Simulation summary

CdI2-type ferrous iodide | rev-vdW-DF2 | average DOS within approximately ±0.2 eV of the Fermi level 1.105 states/eV per atom | average vF 1.000 10⁵ m/s | near-EF spin polarization -96.89 % | maximum local spin moment 3.360 μ_B; vs measured: ordered moment = 3.7 μB (CdI2 type, for Fe)
MnFePd3Pt3 (Amm2) | PET-OMat-S (machine-learned potential) | lowest ω_opt(Γ) (< 0 if imaginary) 62.08 1/cm
RbSrCrO3 (Cmce) | PBE+U | E_form -2.3 eV per atom
CaCdAsI (Pmm2) | MACE-MPA-0 (machine-learned potential) | lowest ω_opt(Γ) (< 0 if imaginary) 15.21 1/cm
Fe5Co4Mn (P4/mmm) | MACE-MPA-0 (machine-learned potential) | shear modulus (VRH average) 96.70 GPa | Hill Young's modulus EH 245.9 GPa | c11 256.3 GPa | c12 142.7 GPa | c13 142.0 GPa | c33 247.8 GPa
Cu2ZnSiS4 (copper zinc silicon sulfide) (Pmn21), (001) plane strained biaxially by -3.6%, remaining dimensions unchanged | PBEsol | direction-averaged in-plane stress σip (positive for tension) -8.605 GPa
CdCl2-type nickel(II) chloride, (0001) plane strained biaxially by +2%, remaining dimensions unchanged | rev-vdW-DF2 (remark: without LO-TO splitting) | maximum zone-center phonon frequency (no LO-TO splitting) 254 1/cm
CrB-type strontium monosilicide, +1.2% (100) biaxial strain | PET-OMAD-S (machine-learned potential) | elastic strain energy 2.169 meV per atom | direction-averaged in-plane stress σip (positive for tension) 1.013 GPa
Ti2WCN2 (Imm2) | PBEsol | computed band gap 0.0 eV
PdNiSi2 (P4mm), at 4.5 GPa | optB88-vdW | average DOS within approximately ±0.2 eV of the Fermi level 0.274 states/eV per atom | average vF 6.536 10⁵ m/s
In3SbP2 (I-4m2), -1% (110) biaxial strain | PET-OMat-S (machine-learned potential) | elastic strain energy 1.364 meV per atom | direction-averaged in-plane stress σip (positive for tension) -0.712 GPa
HfSiC2 (Cm) | PW91 (remark: doubtful: it includes the strain energy of another functional's geometry) | E_form -0.3 eV per atom
FePtPdNi (Pmmm), at 16 GPa | LDA (VWN) | average DOS within approximately ±0.2 eV of the Fermi level 0.943 states/eV per atom | average vF 2.861 10⁵ m/s | near-EF spin polarization -57.33 % | maximum local spin moment 3.028 μ_B
Ga3P2As (P3m1), +1.6% (0001) biaxial strain | GFN1-xTB (tight binding) | V/N 23 A^3/atom
Al2GaN3 (P3m1) | PET-MAD-S 1.6 (machine-learned potential) | V/N 11 A^3/atom
ordered Mo0.5W0.5SeTe (P3m1) | SevenNet-0 (machine-learned potential) (remark: doubtful: it includes the strain energy of another functional's geometry) | E_form -0.4 eV per atom
PtNiGe2 (Pmc21), (001) plane strained biaxially by +3.6%, remaining dimensions unchanged | PBE | average DOS within approximately ±0.2 eV of the Fermi level 0.351 states/eV per atom | direction-averaged in-plane stress σip (positive for tension) 8.202 GPa
GeBi3SbS7 (P3m1) | HSE03 | computed Eg^dir 0.909 eV
cinnabar-type mercuric telluride | GW (G₀W₀@PBE) | computed Eg^dir 1.196 eV; vs measured: HgTe (F-43m): band gap = 0 eV (a semimetal, at an unstated temperature)
WTe2 (tungsten telluride), nanosheet | PBE (remark: doubtful: differences from other cells or methods may come from unequal k-meshes, smearings or other settings) | average in-plane Young's modulus Y2D 82.97 N/m
IrMoSe4, sheet | PBE | EA 4.3 eV
ordered WNbSe3.5Te0.5 (Pm), +1.5% (001) biaxial strain | r2SCAN+D3(BJ) | average DOS within approximately ±0.4 eV of the Fermi level 0.415 states/eV per atom | elastic strain energy 5.748 meV per atom | direction-averaged in-plane stress σip (positive for tension) 2.842 GPa
VW2MoS8 (P3m1), at 1.5 GPa | PBE | magnetic moment 0.1 Bohr magnetons per atom
ordered W0.5Mo0.5Se2, nanosheet | PBE | computed band gap 1.5 eV